| compound | symmetry | case | theory | remark | result | expt. |
|---|---|---|---|---|---|---|
| samarium orthoniobate | C2/c, No. 15 | - | HSEsol | 4f levels left out | theoretical band gap 5.1 eV | band gap = 4.95 eV (monoclinic fergusonite, powder, UV-vis diffuse reflectance) |
| RhSb3 | Im-3 | - | optB88-vdW | - | second-order elastic constant C33 172 GPa; second-order elastic constant C44 44.9 GPa; second-order elastic constant C66 44.9 GPa | - |
| Ba3NiSb2O9 | P6_3mc, No. 186 | - | RPBE | - | theoretical band gap 0.2 eV | - |
| zinc diarsenide | P2_1/c, No. 14 | - | PBE | - | unit-cell edge length a 9.385 Å; b-axis lattice constant 7.786 Å; cell length c 8.132 Å; interaxial angle β 102.53 ° | a = 9.287, b = 7.691, c = 8.01 Å (X-ray diffraction, on the paper's own axes) |
| Bi12TiO20 | I23 | on the r2SCAN structure | GLLB-SC | - | theoretical smallest direct gap 4.84 eV | - |
| enargite-type copper(I) tetrathiophosphate | - | - | rVV10 | - | theoretical band gap 0.8 eV | - |
| ytterbium hexaboride | Pm-3m, No. 221 | - | AM05 | - | mean atomic volume 10 Å3/atom | - |
| β-gallium monosulfide | P6_3/mmc, No. 194 | - | revPBE+D3 | - | isotropic modulus of rigidity 25.9 GPa; orientation-averaged Young's modulus 64.3 GPa; isotropic Poisson's ratio 0.241; second-order elastic constant C11 114 GPa; second-order elastic constant C12 29.7 GPa; second-order elastic constant C13 13.2 GPa | C11 = 122 GPa (Brillouin scattering by Polian et al.), C12 = 33.2 GPa (β, single crystal, Brillouin scattering), C13 = 15 GPa (295 K, ultrasound) |